HgZn5S4Te2 in Cm was studied in Stillinger-Weber (force field), where its bulk modulus K equals 84 GPa. Within PET-OMAD-S (machine-learned potential), ordered Mg0.5Zn0.5Ag in Fm-3m is found to have a bulk modulus K of 86 GPa. Ba3HgN2O in P4/mmm was studied in HSE06, where its bulk modulus K equals 61 GPa. PtPd2Ga in Fmmm was studied in PBEsol, where its bulk modulus K equals 201 GPa. Within PET-OMat-S+D3(BJ) (machine-learned potential), Li3BrICl in Cc is found to have a bulk modulus K of 23 GPa. Within PET-OMAD-S (machine-learned potential), Tl2SnCd2Te4 in C2/m is found to have a bulk modulus K of 24 GPa. Within HSE06, Ti2ZnAl in I4/mmm is found to have a bulk modulus K of 117 GPa. Within MACE-MPA-0 (machine-learned potential), Ba3SrTa2S9 in P-3m1 is found to have a bulk modulus K of 46 GPa. Within MACE-MPA-0+D3(BJ) (machine-learned potential), LiAgIn2SeS3 in P1 is found to have a bulk modulus K of 46 GPa. Within PET-OMAD-S (machine-learned potential), TiMoC in Cm is found to have a bulk modulus K of 232 GPa. Within HISS, Na2AgTlBr6 in R3 is found to have a bulk modulus K of 23 GPa. In3AuBi4 in I-42m was studied in PBEsol, where its bulk modulus K equals 39 GPa. Within PBEsol, CdMg4Se4Te in Imm2 is found to have a bulk modulus K of 46 GPa. B2 nickel monoaluminide was studied in PET-OMAD-S (machine-learned potential), where its bulk modulus K equals 156 GPa. Measurements on it find a bulk modulus of 166 GPa. Within PBEsol, V6RhNi in Pm-3 is found to have a bulk modulus K of 227 GPa. AlIn4P4Sb in P1 was studied in PBEsol, where its bulk modulus K equals 64 GPa. MoPt2Cu in Pmmm was studied in PBEsol, where its bulk modulus K equals 266 GPa. Within PET-OMat-S (machine-learned potential), CoCuAl2 in P4/mmm is found to have a bulk modulus K of 144 GPa. Y2Au2Al in Cmmm was studied in PBEsol, where its bulk modulus K equals 83 GPa. HfSnS2Se2 in Cm was studied in rVV10, where its bulk modulus K equals 34 GPa. NbVB2 in Amm2 was studied in PBEsol, where its bulk modulus K equals 279 GPa. Ta2Nb2Co4Si3Ge in I-42m was studied in PET-OMat-S (machine-learned potential), where its bulk modulus K equals 197 GPa. RbCdYF6 in P312 was studied in SevenNet-0 (machine-learned potential), where its bulk modulus K equals 23 GPa. ordered NbAs0.25P0.75 in C2 was studied in PBEsol, where its bulk modulus K equals 197 GPa. TaCu2 in P6/mmm was studied in HSE06, where its bulk modulus K equals 176 GPa. Fr2Rb2CuAg3Te4 in Cm was studied in PET-MAD-S 1.6 (machine-learned potential), where its bulk modulus K equals 25 GPa. Within SG4, Rb2KTeH in P4/mmm is found to have a bulk modulus K of 15 GPa. Within r2SCAN, B20 NiSi in P213 is found to have a bulk modulus K of 202 GPa. Measurements on it find a bulk modulus of 161 GPa (powder, diamond anvil cell XRD at room temperature). CaMgTe2 in P4/mmm was studied in r2SCAN, where its bulk modulus K equals 44 GPa. SnPb3 in Pm-3m was studied in PET-OMAD-S (machine-learned potential), where its bulk modulus K equals 43 GPa. CdHgSeTe in Pm was studied in WC, where its bulk modulus K equals 49 GPa. Within PBEsol, SrTaP2O8 in C2/m is found to have a bulk modulus K of 69 GPa.